Calculated properties

At the HSE06@PBE level, S1 Se1 Zn2 (Cm) shows a calculated band gap E_g of 2.65 eV. At the PBE+U level, La1 Ni2 Rh2 Sm1 (Imm2) shows a net spin moment of 0.98 μ_B/atom. At the MACE-MPA-0 (machine-learned potential) level, NiSi2 (nickel disilicide) (Fm-3m) (+2.4% uniaxial strain along [001]) shows a strain energy E_s of 2.780 meV atom⁻¹ and a tension-positive uniaxial stress of 2.782 GPa. According to DFT-PBE, YAP (yttrium monoaluminate) has a calculated band gap E_g of 5.66 eV. At the PET-MAD-S 1.6 (machine-learned potential) level, Br2 F1 Li1 (P4/mmm) shows a formation energy per atom of -1.27 eV/atom. At the DFT-r2SCAN level, alpha-elemental tantalum shows a bulk modulus B of 205 GPa. Measurements on it find a bulk modulus of 196.1 GPa (300 K, from single-crystal elastic constants). According to DFT-PBE, Hf1 Nb1 O8 V2 (C2/m) (+1.2% biaxial strain in the (100) plane) has a longest Nb–neighbour distance in the first coordination sphere of 2.027 Å and a lattice strain perpendicular to the (100) planes of -1.573 %. According to DFT-PBEsol, Cd1 Hg3 Te4 (P-4m2) (+4.5% shear strain between [100] and [001]) has a ⟨d_NN⟩ of 2.809 Å, a shortest center-to-vertex distance in the Cd coordination polyhedron of 2.802 Å and a longest Cd–neighbour distance in the first coordination sphere of 2.824 Å. At the PET-OMAD-S+D3(BJ) (machine-learned potential) level, Al1 Ga1 In1 Sb3 (Cm) shows an isotropic shear modulus μ (Hill approximation) of 23.83 GPa, a Young's modulus (Voigt–Reuss–Hill average) of 62.01 GPa, a Poisson's ratio (Hill) of 0.301, an empirical Vickers hardness estimate of 3.598 GPa, a polycrystalline P-wave velocity of 3.937 km/s and a polycrystalline shear wave velocity of 2.100 km/s. According to DFT-PBE, Fe3 Ga1 Mn3 Si1 (R3m) (+0.5% uniaxial strain along [0001]) (remark: doubtful) has an atomic volume of 11.7 Å³/atom. At the DFT-r2SCAN level, SiO2 (silicon(IV) oxide) (I41/amd) (at 4 GPa) (remark: doubtful: it includes the strain energy of another functional's geometry) shows a relative enthalpy ΔH vs. the P41212 polymorph of 90.90 meV atom⁻¹. At the DFT-r2SCAN level, Br1 Cl1 Li6 O2 (P4/mmm) (-2% biaxial strain in the (001) plane) shows an electron band mass of 0.44 m_0. At the PBE+D3(BJ) level, CrI2 (chromous iodide) (P21) (+1.5% biaxial strain in the (010) plane) shows an atomic volume of 31.9 Å³/atom. In experiments on unstrained CrI2 (Cmc21), the volume is 33.43 Å³/atom (diffraction). At the DFT-PBE level, Cd1 S2 Zn1 (P3m1) shows an atomic volume of 23.0 Å³/atom. At the DFT-PBEsol level, In (indium metal) (C2/m) shows a D(E) averaged from about 0.4 eV below to about 0.4 eV above E_F of 0.470 states/eV per atom and a structural energy difference relative to the Pm-3m form of -76.72 meV atom⁻¹. According to PET-OMAD-S (machine-learned potential), Sn1 Te2 Zn1 (I4/mcm) has an atomic volume of 25.7 Å³/atom.